{"compound": "Tl3ScSi2Te6", "space_group": "P-31c", "method": "r²SCAN+rVV10", "formation energy [eV per atom]": -0.50}
{"compound": "Sr2Mg2Cu3Zn12", "space_group": "R-3m", "system": "(11-23) surface plane", "method": "r²SCAN", "surface energy [J/m²]": 0.96}
{"compound": "cubic perovskite potassium bismuthate", "space_group": "Pm-3m", "system": "wavelength: 633, thickness: 10", "method": "r²SCAN", "least plasma energy over polarisations [eV]": 2.52, "ratio of the second-greatest to the greatest of the three principal plasma energies": 1, "reflectance at 633 nm [%]": 12, "plasmonic quality −ε1/ε2 at 633 nm": 0.00, "lightness L*": 46, "redness a*": -9}
{"compound": "KNaLiAs", "space_group": "R3m", "system": "temperature: 300", "method": "HSE", "lattice thermal conductivity in its best direction at 300 K by the Boltzmann equation in HSE06 [W/(m K)]": 1.68, "mean lattice thermal conductivity with one isotope of each element at 300 K by the Boltzmann equation in HSE06 [W/(m K)]": 1.38, "share of the heat-carrying phonons' scattering that is by four-phonon collisions at 300 K by the Boltzmann equation in HSE06 [%]": 16.3, "free path beyond which half of the heat is carried at 300 K by the Boltzmann equation in HSE06 [nm]": 21.3, "lattice thermal conductivity along a at 300 K by the Boltzmann equation in HSE06 [W/(m K)]": 1.68, "lattice thermal conductivity along b at 300 K by the Boltzmann equation in HSE06 [W/(m K)]": 1.68}
{"compound": "Tm2GaSi3", "space_group": "Imm2", "method": "r²SCAN", "remark": "4f moments left out", "magnetic moment [μB per atom]": 0.00}
{"compound": "trizinc divanadate", "space_group": "R-3m", "method": "r²SCAN", "bulk modulus [GPa]": 138, "experiment": "Zn3V2O8 (orthorhombic ambient phase, Cmce): bulk modulus 120 GPa (300 K, high-pressure synchrotron powder XRD)"}
{"compound": "In4Se2S", "space_group": "Pnnm", "system": "temperature: 300", "method": "derived from AMSET without the carriers' screening of phonons (r²SCAN's bands fitted to HSE06's, with spin-orbit coupling), and from the phonons' Boltzmann equation (r²SCAN+rVV10)", "peak figure of merit with electrons at 300 K for the calculated lattice": 0.16}
{"compound": "elpasolite Cs2NaLaF6", "method": "r²SCAN", "volume [Å³ per atom]": 19.8}